DFT results

barium zinc fluoride [Cmc2_1] / vdW-DF2, Reuss's bound, as under hydrostatic pressure / bulk modulus K 52 GPa
C15 GdFe2 [Fd-3m] / optB86b-vdW / local spin moment on Gd 6.73 μ_B / local spin moment on Fe 1.89 μ_B
corundum-type Ta2Mg4O9 [P-3c1] / PBEsol (remark: of the electrons alone, at long wavelengths) / refraction index 1.97 / optical anisotropy Δn 0.0210
LiIO3 [P63] / r2SCAN+rVV10 / computed smallest direct band-gap energy Eg,dir 4.26 eV
yttrium nickel borocarbide [I4/mmm] / optB86b-vdW / G_iso 75.9 GPa / Young's modulus of a randomly oriented polycrystal 201 GPa / isotropic Poisson's ratio 0.324 / elastic stiffness c11 288 GPa / elastic stiffness c12 144 GPa / elastic stiffness c13 145 GPa [expt.: C11 = 284 GPa (300 K, time of flight), C12 = 145 GPa (300 K, time of flight), C13 = 125 GPa (single crystal, 300 K, resonant ultrasound spectroscopy)]
cerium nitride [Fm-3m] / RPBE / computed band-gap energy 0.0 eV [expt.: band gap = 0 eV (a metal, no gap)]
NbS2Cl2 [C2/m] / HSE06 (remark: it relaxed far from the starting structure) / computed band-gap energy 2.7 eV [expt.: band gap = 1.89 eV (single crystal, 298 K, indirect, optical absorption)]
YbPO4 [I41/amd] / r2SCAN0 / V/N 11 Å^3/atom [expt.: volume = 11.52 Å³/atom (diffraction)]
NiAs-type SnPt [P6_3/mmc] / PBE+D3 / a-axis length 4.131 Å / unit-cell edge length c 5.467 Å [expt.: a = 4.1, c = 5.432 Å (niggliite)]
aragonite calcium carbonate, on the r2SCAN structure / PBEsol (remark: on the structure from r²SCAN) / optical permittivity ε_opt 2.93 [expt.: CaCO3 (calcite, R-3c): electronic permittivity = 2.683 (in the basal plane, extrapolated from visible refractive index, refractive index dispersion)]
CaAlSiN3 [Cc] / vdW-DF3-opt2 / formation enthalpy -1.5 eV per atom
C-type scandium oxide / revPBE / bulk modulus K 158 GPa [expt.: bulk modulus = 154 GPa]
KInS2 [C2/c] / revPBE+D3 / formation enthalpy -1.0 eV per atom
ZrGeTe4 [Cmc21] / HSE06, corrected for spin-orbit coupling / computed band-gap energy 0.8 eV [expt.: optical gap = 0.5 eV (roughly, an indirect gap, at room temperature, from a Tauc plot, on bulk flakes)]
NaCl-type rubidium bromide, on the r2SCAN+rVV10 structure / LC-ωPBE / computed smallest direct band-gap energy Eg,dir 10.63 eV [expt.: optical gap = 6.6 eV (lowest absorption peak)]
cubic hafnium(IV) nitride [I-43d] / r²SCAN / G_iso 127 GPa / Young's modulus of a randomly oriented polycrystal 321 GPa / isotropic Poisson's ratio 0.266 / elastic stiffness c11 424 GPa / elastic stiffness c12 131 GPa / elastic stiffness c13 131 GPa